According to MACE-MPA-0 (machine-learned potential), Pd₃CoSe₂Te₂ (#156) (+1.2% biaxial strain in the (0001) plane) has an elastic strain energy of 2.115 meV atom⁻¹ and a mean in-plane normal stress in the tension-positive convention of 1.465 GPa.
When TiN (Fm-3m) is measured, the volume is 9.49 Å³/atom (diffraction). According to PBEsol, TiN has a volume per atom of 9.3 Å^3/atom.
At the PBE level, ordered HgSe₀.₂₅Te₀.₇₅ (#160) (-0.5% uniaxial strain along [0001]) shows an a-axis lattice constant of 4.654 Å, a c lattice constant of 45.23 Å, a theoretical density of 7.422 g/cm³, an average nearest-neighbor distance of 2.816 Å, a d_min(Te–first shell) of 2.864 Å and a d_max from Te to its first coordination shell of 2.888 Å.
At the r2SCAN level, Sn₂GeC (#115) (+1% biaxial strain in the (001) plane) (remark: doubtful) shows a DOS within ~0.2 eV of E_F of 0.087 states/eV per atom.
At the PBEsol+D3 level, LiAgGa2S4 (I-42m) (+2.4% biaxial strain in the (001) plane, other dimensions held) (remark: doubtful: the differences between the cells may be largely numerical noise or rounding) shows an electron effective mass of 0.22 m0.
At the SCAN level, ordered W₁.₅Mo₁.₅BP (#38) (+2% biaxial strain in the (001) plane, other dimensions held) shows a DOS within ~0.2 eV of E_F of 0.530 states/eV per atom.
At the PBEsol level, ordered W₀.₇₅Mo₀.₂₅O₃ (#25) (+3% uniaxial strain along [001], other dimensions held) shows an average nearest-neighbor distance of 1.824 Å, a d_min(Mo–first shell) of 1.712 Å and a d_max from Mo to its first coordination shell of 1.897 Å.
According to SevenNet-0 (machine-learned potential), pyrite IrO₂ has a Hill shear modulus of 97.12 GPa, an E_Hill of 260.9 GPa, an elastic tensor component C11 of 398.7 GPa, an elastic tensor component C12 of 216.1 GPa, an elastic tensor component C44 of 101.2 GPa and a ν_H of 0.343.
In the lab, K (Im-3m) at ambient pressure shows a volume of 75.62 Å³/atom (diffraction). At the PBE level, bcc K (at 4 GPa) shows a volume per atom of 46.3 Å^3/atom.
At the B3PW91 level, ordered CuAl₀.₅Ga₀.₅O₂ (#164) shows a calculated lowest direct bandgap of 4.061 eV.
According to PBE, ordered NiSi₀.₂₅Ge₀.₇₅ (#6) (+3% biaxial strain in the (001) plane, other dimensions held) has a calculated energy gap of 0.00 eV.
At the PET-OMat-S (machine-learned potential) level, La₂NiZnSb₄ (#115) shows a volume per atom of 25.1 Å^3/atom.
According to LDA, RhPtAl2 (P4/mmm) (on the lattice of RhNiAl2) has a DOS within ~0.2 eV of E_F of 0.514 states/eV per atom and a Fermi velocity averaged over the Fermi surface of 4.903 10⁵ m/s.
According to PBEsol, CsLaCl₄ (#166) (at 3 GPa) has a relative volume change of -9.325 %.
At the PET-MAD-S 1.6 (machine-learned potential) level, Rb₂Pd₃Se₄ (#70) shows an enthalpy of formation of -0.84 eV/atom.
According to TPSS, MoSiC₂ (#156) (remark: doubtful: it includes the strain energy of another functional's geometry) has an enthalpy of formation of 0.13 eV/atom.
At the PET-OMat-S (machine-learned potential) level, Al₆PAs₂Sb₃ (#156) (+1.5% biaxial strain in the (0001) plane) shows a frequency of the lowest Γ-point optical mode (negative values denote imaginary frequencies) of 36.92 cm⁻¹.
According to WC, Hf2Nb (P-3m1) has a DOS within ~0.2 eV of E_F of 0.997 states/eV per atom.
At the rVV10 level, Pb₂TiSnO₆ (#99) (+1% uniaxial strain along [110]) shows an average strain perpendicular to the loading direction of -0.777 %.
At the HSE06@PBE level, ordered CsTa₀.₅Nb₀.₅O₃ (#25) (-1.2% biaxial strain in the (001) plane) shows a calculated lowest direct bandgap of 4.204 eV.
At the MACE-MPA-0 (machine-learned potential) level, SrAl2ZrO6 (Imm2) (remark: without LO-TO splitting) shows a highest optical phonon frequency at Γ of 747 cm⁻¹.
At the PBEsol level, InGaNSb (#160) (+0.8% biaxial strain in the (0001) plane) shows a lattice strain perpendicular to the (0001) planes of -0.571 %.
At the PET-OMat-S (machine-learned potential) level, Ti₂NbCN₂ (#107) shows a frequency of the lowest Γ-point optical mode (negative values denote imaginary frequencies) of 172.6 cm⁻¹.
At the PBE level, Ta₃CoPt₂Al₃ (#190) shows an a-axis lattice constant of 6.936 Å and a c lattice constant of 6.792 Å.